Calculated properties

Compound & Space group & experimental value & Theory & Result \\
\hline
Dy₈MnGa₃ & #186 & - & DFT-PBE & mean atomic volume 25.2 A^3/atom \\
Ba₃HfTi₂O₉ & #35 & - & DFT-r2SCAN & formation energy -3.49 eV/atom \\
rhombohedral silver bismuth selenide & #166 & volume 24.77 Å³/atom (diffraction) & MACE-MPA-0 (machine-learned potential) & mean atomic volume 25.3 A^3/atom \\
Pb₂ZrHfO₆ & #99 & - & GW (G0W0@PBE) & calculated E_g 2.68 eV \\